Calculated properties

| Formula | Symmetry | Method | Remark | Result | measured |
|---|---|---|---|---|---|
| 1L-CdBr2/1L-InSe | - | r2SCAN+rVV10 | - | interface binding energy 10.1 meV Å⁻²; interlayer distance d 3.52 Å; interfacial dipole step ΔV -0.0443 eV | - |
| PdS2 monolayer contacted by PtTe | - | r2SCAN+rVV10 | - | unrelaxed W_sep 0.326 J/m²; monolayer–substrate separation 3.16 Å; contact work function 4.78 eV; E_vac(with sheet) − E_vac(without sheet) 0.0813 eV | - |
| hexagonal LaSeF(10-10)/cubic CaTe(100) junction | - | r2SCAN+rVV10 with HSE06 band edges | - | valence band offset of the film with respect to the substrate -1.10 eV; conduction band offset of the film with respect to the substrate -0.676 eV | - |
| tetragonal TaMoN(001) on top of tetragonal Ba2ZrS4(001) | - | r2SCAN+rVV10 with HSE06 band edges | this method failed a lab check: a barrier's change between two metals on one substrate | n-type Schottky barrier height -0.454 eV; p-type Schottky barrier height 1.82 eV | - |
| Fm-3m LaBi(100) on Pnma SrCO3(101) | - | r2SCAN+rVV10 | this method failed a lab check: work of separation | interface separation energy 0.460 J/m² | - |
| NiSi on CdTe(001) | - | r2SCAN | - | interface energy 1.38 J/m² | - |
| NbSn electrode on a-HfO2 | - | r2SCAN | a learned potential made the glass | metal work function after separation from the dielectric 4.37 eV; rigid work of separation 0.661 J/m² | - |
| orthorhombic Ba3P4(110)/cubic MgRh2O4(100) junction | - | r2SCAN+rVV10 with HSE06 band edges | - | valence band offset of the film with respect to the substrate 1.01 eV; conduction band offset of the film with respect to the substrate -1.03 eV | - |
| tetragonal MgF2(100)/cubic ErNiSb(110) junction | - | r2SCAN+rVV10 with HSE06 band edges | 4f levels left out | valence band offset of the film with respect to the substrate -7.62 eV; conduction band offset of the film with respect to the substrate 1.61 eV | - |
| TiFe | Pm-3m | r2SCAN | - | heat of formation -0.23 eV atom⁻¹ | formation enthalpy = -45 kJ/mol (298 K, solution calorimetry in liquid Al) |
| cubic HoMg(110)/cubic TiW(110) [bcc (110)] | - | r2SCAN+rVV10 | - | interface separation energy 3.07 J/m²; minimum distance across the interface d_min 2.94 Å; contact potential difference Φ(film) − Φ(substrate) -0.805 eV | - |
| Ir(111) on a BeAl2O4(100) substrate | - | r2SCAN+rVV10 | - | equilibrium interfacial distance d0 2.10 Å | - |
| GaN covered by a-Al0.7Ti0.3O1.65 | - | r2SCAN with hybrid band edges | a learned potential made the glass | hole barrier height 1.26 eV | - |
| monoclinic As2Te3(201)/cubic GaSb(110) junction | - | r2SCAN+rVV10 with HSE06 band edges | - | valence band offset of the film with respect to the substrate -0.527 eV; conduction band offset of the film with respect to the substrate -0.477 eV | - |
| orthorhombic GeSe(100)/cubic BeTe(110) | - | r2SCAN+rVV10 | - | interface separation energy 0.260 J/m²; minimum distance across the interface d_min 3.46 Å; interface dipole barrier 0.151 eV | - |
| orthorhombic Ca2SnO4(101)/cubic SrTiO3(110) junction | - | r2SCAN+rVV10 with HSE06 band edges | - | valence band offset of the film with respect to the substrate -0.460 eV; conduction band offset of the film with respect to the substrate 0.679 eV | - |